crystal; space group; system; lab value; theory; remark; result
CuGaAsCl; R3m; -; -; PBEsol+D3(BJ); -; average band velocity magnitude at E_F 3.982 10⁵ m/s
ordered CdS0.5Se0.5; R-3m; -; -; DFT-LDA; -; average band velocity magnitude at E_F 3.744 10⁵ m/s
InNbO2; R-3m; keeping the ErNbO2 lattice; -; DFT (PBEsol); -; average band velocity magnitude at E_F 3.049 10⁵ m/s
CoAuAg2; Pmm2; -; -; DFT-LDA; doubtful; average band velocity magnitude at E_F 2.434 10⁵ m/s
AuCu3-type LaPb3; -; +1% isotropic strain within the (001) plane; -; r2SCAN+SOC; doubtful; average band velocity magnitude at E_F 4.302 10⁵ m/s
ordered EuS0.5Te0.5; P4/mmm; -; -; LAK; -; "average band velocity magnitude at E_F 1.555 10⁵ m/s; max. atomic spin moment m_s 6.461 Bohr magnetons"
L21 Co2FeAl; -; keeping the Co2FeSi lattice; CoFe0.5Al0.5 (Pm-3m): ordered moment = 2.68 μB (film, 10 nm, for Fe, 300 K, XMCD sum rules); DFT (PBE); -; "average band velocity magnitude at E_F 6.247 10⁵ m/s; max. atomic spin moment m_s 2.701 Bohr magnetons; unscreened plasma energy averaged over polarisation directions 5.373 eV; orientation-averaged ρλ product 12.50 10⁻¹⁶ Ω m²"
ScMg3; Pm-3m; keeping the ScIn3 lattice; -; DFT (PBE); doubtful; average band velocity magnitude at E_F 4.290 10⁵ m/s
ordered Hg0.5Cd0.5Se0.5Te0.5; P4/mmm; -; -; DFT (PBE); doubtful; average band velocity magnitude at E_F 6.856 10⁵ m/s
1T-niobium ditelluride; P-3m1; -; -; PBE+D3(BJ); doubtful; average band velocity magnitude at E_F 4.552 10⁵ m/s
L12 Fe3Ni; -; -; -; r2SCAN+rVV10; doubtful; average band velocity magnitude at E_F 3.041 10⁵ m/s
B2 TiFe; -; -; -; DFT (PBE); -; "average band velocity magnitude at E_F 4.199 10⁵ m/s; unscreened plasma energy averaged over polarisation directions 3.610 eV; orientation-averaged ρλ product 20.83 10⁻¹⁶ Ω m²"
TaNbAsP; Imm2; -; -; DFT (PBEsol); -; average band velocity magnitude at E_F 3.400 10⁵ m/s
HfMoN2; P-3m1; -; -; r2SCAN+rVV10; doubtful; average band velocity magnitude at E_F 3.571 10⁵ m/s
CoNiGeSi; P4mm; -; -; DFT (PBEsol); -; average band velocity magnitude at E_F 3.526 10⁵ m/s
MnHgTe2; P-4m2; -; -; DFT (PBEsol); not the ground state; "average band velocity magnitude at E_F 3.239 10⁵ m/s; max. atomic spin moment m_s 4.191 Bohr magnetons"
gamma-vanadium dihydride; Fm-3m; -; -; DFT (r2SCAN); -; average band velocity magnitude at E_F 3.584 10⁵ m/s
rock-salt silver(I) fluoride; -; -; -; DFT (PBEsol); -; "average band velocity magnitude at E_F 2.166 10⁵ m/s; stiffness matrix element C11 90.02 GPa; stiffness matrix element C12 72.06 GPa; stiffness matrix element C44 -6.77 GPa"
delta-niobium nitride; -; -; shear modulus = 165 GPa (Voigt average of elastic constants measured by neutron scattering), Young's modulus = 400 GPa (sound velocity), C11 = 608 GPa (295 K, neutron scattering), C12 = 134 GPa (295 K, neutron scattering), C44 = 117 GPa (295 K, neutron scattering); vdW-DF-cx; -; "average band velocity magnitude at E_F 8.737 10⁵ m/s; Hill-averaged shear modulus G_H 132.6 GPa; VRH-averaged elastic modulus E 349.9 GPa; stiffness matrix element C11 693.7 GPa; stiffness matrix element C12 136.8 GPa; stiffness matrix element C44 76.63 GPa"
δ-TaN; Fm-3m; -; -; r2SCAN+SOC; -; average band velocity magnitude at E_F 10.10 10⁵ m/s
AgSn3; Pm-3m; +4.5% shear strain between [001] and [110]; -; DFT (PBEsol); -; average band velocity magnitude at E_F 7.993 10⁵ m/s
germanium diselenide (GeSe2); P-3m1; keeping the TiSe2 lattice; -; PBE+D3(BJ); doubtful; average band velocity magnitude at E_F 4.358 10⁵ m/s
indium bismuthide (InBi); Pmmn; -; -; RPBE+D3; doubtful; average band velocity magnitude at E_F 10.12 10⁵ m/s
GaBAsBi; R3m; -; -; r2SCAN+rVV10; doubtful; average band velocity magnitude at E_F 9.269 10⁵ m/s